[DFT (PBE)] InGa4AlN6 (P3m1, #156) (remark: doubtful: it includes the strain energy of another functional's geometry): ΔHf = -0.41 eV/atom
[optB86b-vdW] NiZnGa2 (P-3m1, #164): ΔHf = -0.15 eV/atom
[DFT (PBE)] V2HfMoO8 (Cmmm, #65): ΔHf = -2.49 eV/atom
[PET-OMat-S (machine-learned potential)] Cd3Ga8 (Immm, #71): ΔHf = 0.10 eV/atom
[DFT (r2SCAN)] NbW2MoSe8 (P3m1, #156) (remark: doubtful: it includes the strain energy of another functional's geometry): ΔHf = -0.72 eV/atom
[DFT (LDA)] Ru2CoPtSi8 (R3m) (remark: doubtful: it includes the strain energy of another functional's geometry): ΔHf = -0.44 eV/atom
[SCAN] α-CsPbI3: ΔHf = -1.25 eV/atom; vs observed: CsPbI3 (Pnma): formation enthalpy -538.9 kJ/mol (solution calorimetry in DMSO)
[DFT (r2SCAN)] Ir2PdNiSi4 (Pm, #6): ΔHf = -0.63 eV/atom
[MACE-MPA-0 (machine-learned potential)] SrPbRu2O6 (I-42m, #121): ΔHf = -1.49 eV/atom
[DFT (PBE)] Ga2AlSb3 (P3m1, #156), P3m1 ordering, 33% unlike pairs: ΔHf = -0.15 eV/atom
[rev-vdW-DF2] Sn2SiC (P-6m2, #187): ΔHf = 1.36 eV/atom
[rVV10] ZrPdS4 (P2/m, #10): ΔHf = -0.92 eV/atom
[DFT (r2SCAN)] CdZnO2 (Cmmm, #65): ΔHf = -1.38 eV/atom
[MACE-MPA-0 (machine-learned potential)] InBP2 (P-4m2): ΔHf = 0.04 eV/atom
[MACE-MPA-0+D3(BJ) (machine-learned potential)] HfZr3O8 (Pmm2, #25): ΔHf = -3.58 eV/atom
[DFT (r2SCAN)] In2GaAlP4 (P3m1, #156) (remark: doubtful: it includes the strain energy of another functional's geometry): ΔHf = -0.45 eV/atom
[PBE+D3(BJ)] VPt3Se8 (P2/m, #10): ΔHf = -0.40 eV/atom
[DFT (PBE)] Sr2SeSO6 (Pm, #6) (remark: doubtful: it includes the strain energy of another functional's geometry): ΔHf = -2.00 eV/atom
[DFT (PBEsol)] InGa4As3Sb2 (Cm, #8): ΔHf = -0.20 eV/atom
[DFT (PBEsol)] Sn3GeO8 (Pmmm, #47): ΔHf = -1.59 eV/atom
[AM05] NbMoCo4 (F-43m, #216) (remark: doubtful: it includes the strain energy of another functional's geometry): ΔHf = -0.12 eV/atom
[DFT (PBE)] HfTaSi4 (F222) (remark: doubtful: it includes the strain energy of another functional's geometry): ΔHf = -0.47 eV/atom
[DFT (PBEsol)] cubic BaZrO3 (Pm-3m, #221) (remark: doubtful: it includes the strain energy of another functional's geometry): ΔHf = -3.42 eV/atom; vs observed: formation enthalpy -1779.5 kJ/mol, or -3.6886 eV/atom (298 K)
[DFT (PBEsol)] Ba3ZrOsO7 (I4mm, #107): ΔHf = -2.61 eV/atom